* aluminium hydride (No. 167): r2SCAN meta-GGA calculated band gap Eg 3.0 eV [expt.: optical gap = 3.72 eV (powder, UV-vis diffuse reflectance absorption edge)]